Simulation summary

[PET-OMat-S (machine-learned potential)] Ni3N (P6322): volume = 10 Å³ per atom
[r2SCAN meta-GGA] zinc-blende CdS (F-43m, no. 216): volume = 25 Å³ per atom [experiment: volume 24.81 Å³/atom (diffraction)]
[PET-OMat-S (machine-learned potential)] FeCu3Co4Mn4Ni4 (I4mm): volume = 12 Å³ per atom
[PBE+D3(BJ)] rhombohedral Sb, at 4.5 GPa: volume = 28 Å³ per atom [experiment: Sb (R-3m) at ambient pressure: volume 30.20 Å³/atom (diffraction)]
[r2SCAN meta-GGA] InGa3Al2Sb6 (P3m1, no. 156): volume = 30 Å³ per atom
[MACE-MPA-0 (machine-learned potential)] MnFe2 (C2/m, no. 12), -0.75% [100] uniaxial strain: volume = 11 Å³ per atom
[r2SCAN meta-GGA] ordered Sn0.5Si0.5O2 (Pmma, no. 51): volume = 22 Å³ per atom
[DFT (PBEsol)] MgZn5S4Te2 (P3m1), +3% biaxial strain in the (0001) plane: volume = 24 Å³ per atom
[PET-OMAD-S (machine-learned potential)] Li2Mg3As2S (P4/mmm): volume = 18 Å³ per atom
[DFT (PBE)] ordered Hf0.5Zr0.5Si0.5Ge0.5O4 (I-4m2, no. 119), +3% [110] uniaxial strain: volume = 12 Å³ per atom
[r2SCAN meta-GGA] Nb2O5 (Pmmn, no. 59): volume = 14 Å³ per atom [experiment: Nb2O5 (C2/c): volume 11.91 Å³/atom (diffraction)]
[PET-OMAD-S (machine-learned potential)] Ti4C3 (R-3m, no. 166): volume = 12 Å³ per atom
[GFN1-xTB (tight binding)] ordered InP0.25As0.75 (Pmm2, no. 25): volume = 28 Å³ per atom
[PET-OMat-S (machine-learned potential)] ordered Si2.5Ge0.5C2 (R3m, no. 160): volume = 13 Å³ per atom
[MACE-MPA-0 (machine-learned potential)] ordered Sn0.5Ge1.5Pb (I-4m2, no. 119): volume = 31 Å³ per atom
[SevenNet-l3i5 (machine-learned potential)] Ti2PtNiSi2 (Pmn21, no. 31), biaxially strained by -0.75% in the (010) plane: volume = 14 Å³ per atom